DFT (PBEsol) predicts that AlB2-type HfB2 (space group P6/mmm) (+2% uniaxial strain along [1-100]) has a volume per atom of 10 Å^3/atom. In experiments on unstrained HfB2 (P6/mmm), the volume is 9.90 Å³/atom (diffraction).

r²SCAN+SOC gives ZrNbInC (space group P-3m1) a density of states within about 0.2 eV of the Fermi energy of 0.308 states/eV per atom.

BEEF-vdW gives beta-MgMoO4 (under biaxial strain of -1.5% in the (001) plane) a theoretical minimum direct energy gap of 3.866 eV. When unstrained MgMoO4 (C2/m) is measured, the band gap is 4.97 eV (single crystal, optical absorption edge).

HSE06 hybrid DFT gives ScCrW4 (space group Cm) (under 6 GPa) a theoretical VBM–CBM gap of 0.0 eV.

DFT (PBEsol) gives Nb2InO6 (space group C2/m) a density of states within about 0.2 eV of the Fermi energy of 0.310 states/eV per atom.

PBEsol+D3 predicts that ZnH12TeO9 (space group R3) (remark: doubtful) has a direction-averaged hole mass m_h (harmonic mean) of 2.795 mₑ.

DFT-LDA gives TeO2Br2 (space group P4/mmm) a theoretical VBM–CBM gap of 0.0 eV.

HSE06 hybrid DFT predicts that TlErS2 (space group P6_3/mmc) has a magnetic moment per atom of 0.7 μ_B/atom.